Simulation summary

Within optB86b-vdW, monoclinic Ca4Pd4ZnAg (C2/m) is found to have a density of states within about 0.2 eV of the Fermi level of 0.390 states/eV per atom. orthorhombic Cs2PdH3Cl (Amm2) was studied in AM05, where its lowest optical phonon at the zone centre (negative if imaginary) equals 45.83 cm⁻¹. Within DFT (PBEsol), trigonal BaBePH (P3m1) is found to have an electron effective mass of 1.71 electron masses. Within r2SCAN+D3(BJ), In2TeSe (P1) is found to have a volume of 30.0 Å³ per atom. cubic BiTe (Fm-3m) (in the unit cell of InTe) was studied in DFT (PBEsol) (remark: without LO-TO splitting), where its highest zone-center phonon equals 134 cm⁻¹. When BiTe (P-3m1) is measured, the highest zone-centre phonon is 128 cm⁻¹ (film, Raman at room temperature). Within DFT (PBEsol), ε-Bi2O3 is found to have a static dielectric constant of 28.3. As measured, Bi2O3 (P21/c) has a static permittivity of 18.2 (298 K, at 2 MHz). cubic NiSnGe (F-43m) was studied in optB88-vdW, where its elastic constant C44 equals 17.52 GPa, its Poisson's ratio (Hill average) equals 0.380, its longitudinal speed of sound in a polycrystal equals 4.034 km/s, its transverse speed of sound in a polycrystal equals 1.775 km/s and its elastic Debye temperature equals 225.3 K. cubic ScCdPd4 (F-43m) (in the unit cell of ScCdNi4) was studied in PBEsol+DMFT, where its largest lasting moment of a d shell in the paramagnet equals 0.016 μB, its largest instantaneous moment of a d shell equals 0.676 μB and its mass enhancement of the quasiparticles equals 1.031. Within MGGAC, rhombohedral InAl4P2Sb3 (R3m) is found to have a hole mass (harmonic mean over directions) of 0.291 m_e. Within DFT (LDA), trigonal TaHfS3Se (P3m1) (in the unit cell of VHfS3Se) is found to have a density of states within about 0.2 eV of the Fermi level of 0.410 states/eV per atom. triclinic Rb2SeSO5 (P1) was studied in DFT (r2SCAN) (remark: without LO-TO splitting), where its highest zone-center phonon equals 1112 cm⁻¹. tetragonal CuAl3 (P4/nmm) (in the unit cell of AgAl3) was studied in r2SCAN-L, where its density of states within about 0.2 eV of the Fermi level equals 0.360 states/eV per atom.